{"formula": "Ga₇N₂As₃Sb₂", "sg": "R3m", "case": "under 0.5 GPa", "xc": "r2SCAN", "N(E) within ~0.4 eV of EF [states/eV per atom]": 0.121}
{"formula": "TaV₃Co₄Ge₄", "sg": "Cc", "xc": "HSE06", "N(E) within ~0.4 eV of EF [states/eV per atom]": 0.312}
{"formula": "Pt4SeS5Te2", "sg": "P1", "xc": "r²SCAN+SOC", "N(E) within ~0.4 eV of EF [states/eV per atom]": 0.205}
{"formula": "pyrite-type iridium(IV) oxide", "case": "+3% biaxial strain parallel to (001)", "xc": "r2SCAN", "N(E) within ~0.4 eV of EF [states/eV per atom]": 0.640, "E(ε) − E(0) [meV atom⁻¹]": 26.95, "mean in-plane stress (negative in compression) [GPa]": 14.52}
{"formula": "Zr₃TiSb₄", "sg": "P6̄m2", "case": "P6̄m2 atomic arrangement with 50% mixed pairs", "xc": "r²SCAN+SOC", "N(E) within ~0.4 eV of EF [states/eV per atom]": 0.555}
{"formula": "Mn₇Fe₂O₆", "sg": "C2/m", "xc": "PBEsol", "N(E) within ~0.4 eV of EF [states/eV per atom]": 0.659, "spin polarization P close to the Fermi level [%]": 29.15, "maximum local spin moment [μB]": 2.961}
{"formula": "TiW₂AlC₂", "sg": "P6₃/mmc", "case": "+3% biaxial strain parallel to (0001)", "xc": "r2SCAN", "N(E) within ~0.4 eV of EF [states/eV per atom]": 0.436, "E(ε) − E(0) [meV atom⁻¹]": 30.95, "mean in-plane stress (negative in compression) [GPa]": 12.82}
{"formula": "CrCoPt₆", "sg": "P4mm", "case": "+1% biaxial strain parallel to (001)", "xc": "r²SCAN+rVV10", "N(E) within ~0.4 eV of EF [states/eV per atom]": 0.998, "maximum local spin moment [μB]": 3.253}
{"formula": "V₄S₆TeSe", "sg": "P1", "xc": "r²SCAN+D3(BJ)", "N(E) within ~0.4 eV of EF [states/eV per atom]": 0.286, "spin polarization P close to the Fermi level [%]": -43.41, "maximum local spin moment [μB]": 1.097}
{"formula": "Hf₄TiSe₅Te₅", "sg": "P3m1", "case": "under uniaxial strain of -1.5% in the [11̄00] direction", "xc": "HSE06", "N(E) within ~0.4 eV of EF [states/eV per atom]": 0.178}
{"formula": "Ti₃TaCo₄Al₄", "sg": "Pmm2", "case": "+0.5% biaxial strain parallel to (001)", "xc": "OFR2", "N(E) within ~0.4 eV of EF [states/eV per atom]": 0.998}
{"formula": "Pt₂Nb₂MoWS₁₂", "sg": "C2", "xc": "LDA", "N(E) within ~0.4 eV of EF [states/eV per atom]": 0.501}
{"formula": "MgZr2Pt9", "sg": "P4/mmm", "xc": "HSEsol", "N(E) within ~0.4 eV of EF [states/eV per atom]": 0.413}
{"formula": "Zr3CN2", "sg": "P-6m2", "xc": "WC", "N(E) within ~0.4 eV of EF [states/eV per atom]": 0.268}
{"formula": "MnCoC₂", "sg": "Amm2", "case": "under 6 GPa", "xc": "HISS", "N(E) within ~0.4 eV of EF [states/eV per atom]": 0.068}
{"formula": "ferberite (FeWO4)", "sg": "P2/c", "case": "+2.25% biaxial strain in the (001) plane", "observed": "unstrained FeWO4 (P2/c): ordered moment 4.75 μB (for Fe, 30 K, neutron powder diffraction)", "xc": "SCAN", "N(E) within ~0.4 eV of EF [states/eV per atom]": 0.377, "spin polarization P close to the Fermi level [%]": -99.40, "maximum local spin moment [μB]": 3.694}
{"formula": "Cd₃Hg₃Se₅Te", "sg": "C2/m", "case": "keeping the Zn₃Hg₃Se₅Te lattice", "xc": "r2SCAN", "N(E) within ~0.4 eV of EF [states/eV per atom]": 0.295}
{"formula": "Ti₁₂Cu₃Ni", "sg": "I4/mmm", "xc": "LDA", "N(E) within ~0.4 eV of EF [states/eV per atom]": 1.099}
{"formula": "Nb₂WAl₁₂", "sg": "Cm", "xc": "r2SCAN", "N(E) within ~0.4 eV of EF [states/eV per atom]": 0.406}
{"formula": "RhSn₂", "sg": "Cmce", "case": "under uniaxial strain of +2% in the [100] direction", "xc": "r²SCAN+SOC", "remark": "doubtful: the average over energy may be far from the value at the Fermi level itself, and can even change the other way", "N(E) within ~0.4 eV of EF [states/eV per atom]": 0.351}
{"formula": "ZrTaSn₂S₈", "sg": "P2/m", "case": "+1.2% biaxial strain parallel to (100)", "xc": "SCAN+rVV10", "N(E) within ~0.4 eV of EF [states/eV per atom]": 0.203, "E(ε) − E(0) [meV atom⁻¹]": 1.659, "mean in-plane stress (negative in compression) [GPa]": 0.901}
{"formula": "Ir2Pb5", "sg": "C2/c", "xc": "OFR2", "N(E) within ~0.4 eV of EF [states/eV per atom]": 0.536}
{"formula": "Hf₇AlC₂N₂", "sg": "Pmm2", "case": "+3% biaxial strain parallel to (001)", "xc": "LAK", "N(E) within ~0.4 eV of EF [states/eV per atom]": 0.448}
{"formula": "CaGaPb", "sg": "P63/mmc", "xc": "PBEsol", "N(E) within ~0.4 eV of EF [states/eV per atom]": 0.170}
{"formula": "Y₄Ir₇Pb₆", "sg": "Im3̄m", "xc": "r²SCAN+SOC", "N(E) within ~0.4 eV of EF [states/eV per atom]": 0.394}
{"formula": "TaVAl6", "sg": "Amm2", "xc": "PBEsol", "N(E) within ~0.4 eV of EF [states/eV per atom]": 0.246, "energy relative to the ordered P4/mmm structure [meV atom⁻¹]": 1.567}
{"formula": "Au₈Zn₂Al", "sg": "C2/m", "case": "-3% biaxial strain parallel to (100), zero out-of-plane strain", "xc": "PBEsol", "N(E) within ~0.4 eV of EF [states/eV per atom]": 0.258, "E(ε) − E(0) [meV atom⁻¹]": 34.07, "mean in-plane stress (negative in compression) [GPa]": -12.16}
{"formula": "FeRu₅Sn₆", "sg": "C2/m", "xc": "HSE06", "N(E) within ~0.4 eV of EF [states/eV per atom]": 0.365, "spin polarization P close to the Fermi level [%]": -32.60, "maximum local spin moment [μB]": 3.210}
{"formula": "Pd₆CuAuIn₂", "sg": "P1̄", "case": "+1.6% biaxial strain parallel to (001), zero out-of-plane strain", "xc": "PBEsol", "N(E) within ~0.4 eV of EF [states/eV per atom]": 0.451, "E(ε) − E(0) [meV atom⁻¹]": 9.196, "mean in-plane stress (negative in compression) [GPa]": 5.648}
{"formula": "Cr₂HfTaC₂N₂", "sg": "C2/m", "xc": "r2SCAN", "N(E) within ~0.4 eV of EF [states/eV per atom]": 0.197, "spin polarization P close to the Fermi level [%]": -26.56, "maximum local spin moment [μB]": 2.462}
{"formula": "Zr2Nb3CrN6", "sg": "P3m1", "case": "spins alternating (0001) planes", "xc": "HSE03", "N(E) within ~0.4 eV of EF [states/eV per atom]": 0.325, "maximum local spin moment [μB]": 2.418}
{"formula": "Ni₈As₂P", "sg": "C2/m", "xc": "r2SCAN", "N(E) within ~0.4 eV of EF [states/eV per atom]": 0.541}